Sr$_2$Sb$_2$O$_2$Se$_3$ (C2/c), NM calculation
functional: r2SCAN
computed direct band gap: 1.77 eV
measured: Sr2Sb2O2Se3 (P21/c): band gap 1.72 eV (powder, diffuse reflectance)

BaLu2ZnO5 (Immm)
functional: r2SCANh
atomic volume: 13.3 Å³ per atom

Cs$_2$LiVF$_6$ (I4/mmm)
functional: r2SCAN+rVV10
ΔE$_f$: -3.23 eV atom⁻¹

Ca$_2$NbO$_4$ (Cmmm)
functional: r2SCAN
net magnetic moment μ: 0.00 μB per atom

Sr2CoWO6 (P21/c)
functional: a test of r2SCAN+U's magnetic order (no splitting calculated)
mean altermagnetic spin-splitting energy calculated with the HSE06 hybrid functional: 0.000 eV

Ba$_2$SrMoO$_6$ (P2$_1$/c)
functional: PBEsol
computed direct band gap: 2.39 eV

NaLa2FeO6 (R-3)
functional: r2SCAN+U
atomic volume: 12.3 Å³ per atom

PbPtCl$_6$ (F$\bar{4}$3m)
functional: HSE06
computed bandgap energy: 2.92 eV

KBF$_4$ (Cc)
functional: PBE
atomic volume: 16.6 Å³ per atom
measured: KBF4 (Pnma): volume 11.61 Å³/atom (diffraction)

CaMg2CdS4 (Pmn21)
functional: HSE06
computed direct band gap: 3.86 eV
calculated density: 2.70 g/cm³
E$_{compound}$ − E$_{competing}$ phases: 82 meV/atom

SrMnO2 (Pnma)
functional: r2SCAN+U
maximum on-site magnetic moment: 4.06 Bohr magnetons
magnetization: 0.00 T
energy by which FM order is favored over the best competing order: -81 meV per magnetic atom

Ca$_2$TaMoO$_6$ (P2$_1$/m)
functional: r2SCAN+U
maximum on-site magnetic moment: 1.61 Bohr magnetons
magnetization: 0.00 T
energy by which FM order is favored over the best competing order: -53 meV per magnetic atom

triclinic I10PdY6 (P-1, no. 2)
functional: r2SCAN+rVV10
calculated density: 5.07 g/cm³
E$_{compound}$ − E$_{competing}$ phases: -1 meV/atom
E$_{coh}$ per atom: 4.07 eV atom⁻¹

SrGe2 (P-3m1)
functional: PBE
calculated density: 4.96 g/cm³
E$_{compound}$ − E$_{competing}$ phases: -37 meV/atom
E$_{coh}$ per atom: 3.52 eV atom⁻¹
D(E$_F$): 0.14 per eV per atom

NaScV$_3$O$_5$ (P2/m)
functional: r2SCAN+U
maximum on-site magnetic moment: 2.19 Bohr magnetons
magnetization: 0.00 T
energy by which FM order is favored over the best competing order: -230 meV per magnetic atom

LiNiPO$_4$ (Cmcm)
functional: r2SCAN+U
net magnetic moment μ: 0.00 μB per atom

Cs$_3$LiCl$_4$ (Amm2)
functional: G0W0@r2SCAN, before the exciton
computed QP gap E$_g$ (G₀W₀, no e–h interaction): 7.98 eV

Mn$_4$Al (P4$_1$2$_1$2)
functional: r2SCAN
net magnetic moment μ: 0.00 μB per atom

RaHgSe$_2$ (Amm2)
functional: r2SCAN+rVV10
computed bandgap energy: 1.50 eV

RbKMnCl$_5$ (Pmmm)
functional: r2SCAN+U
calculated density: 2.48 g/cm³
E$_{compound}$ − E$_{competing}$ phases: 17 meV/atom

Mg$_4$TlBi$_3$ (P4/mmm)
functional: r2SCAN
calculated density: 6.18 g/cm³
E$_{compound}$ − E$_{competing}$ phases: 13 meV/atom
E$_{coh}$ per atom: 2.23 eV atom⁻¹

LaPt$_2$Ge$_2$ (P4/nmm)
functional: r2SCAN
ΔE$_f$: -1.03 eV atom⁻¹

HfZr$_2$O$_6$ (Immm)
functional: r2SCANh
net magnetic moment μ: 0.00 μB per atom

Mg$_3$NiS$_4$ (Pm$\bar{3}$m)
functional: r2SCAN+rVV10
net magnetic moment μ: 0.00 μB per atom